First-principles data

Ni substituting for Al in Ta2AlC MAX phase (P63/mmc) (1 in 8) was studied in PBEsol+DMFT, where its largest lasting moment of a d shell in the paramagnet equals 0.187 μB and its largest instantaneous moment of a d shell equals 1.073 μB.

Within GGA-PBEsol, the perovskite EuCrO3 (100) surface (slab thickness = 8.1 Å) (remark: not the ground state) is found to have a density of states within about 0.2 eV of the Fermi level of 1.195 states/eV per atom, a spin polarisation near the Fermi level of 100 % and a largest spin moment on one atom of 6.377 μB.

In2Al3GaP4As2 (C2, no. 5) was studied in r²SCAN, where its longitudinal speed of sound in a polycrystal equals 5.832 km/s, its transverse speed of sound in a polycrystal equals 3.288 km/s and its elastic Debye temperature equals 383.5 K.

Within GGA-PBEsol, In_Ag in AgCu8 (I4/mmm, no. 139) (1 in every 5 substituted) is found to have a density of states within about 0.4 eV of the Fermi level of 0.298 states/eV per atom.

Within HSE, Pb2SeTe (Pmn21) is found to have a computed band gap of 0.97 eV. In experiments on PbSe0.5Te0.5 (alloy, Fm-3m), the band gap is 0.3 eV (300 K, optical gap).

Pd8Cu2In (C2/m, no. 12) was studied in HSEsol, where its computed band gap equals 0.00 eV.

Within r2SCAN+SOC, the Zr3Pt3ZnAl2 (010) surface (Amm2, no. 38) (slab thickness = 12.2 Å) (remark: doubtful: it includes the strain energy of another functional's geometry) is found to have a surface energy of 2.16 J/m2.

Within r2SCAN+D3(BJ)+SOC, Vac_Mo^{0} (14-fold site) in Ta2Mo3 (I4/mmm, no. 139) (25-site supercell, μ_Mo at the Mo-rich limit) (remark: doubtful: it includes the strain energy of another functional's geometry) is found to have a formation energy of 4.44 eV.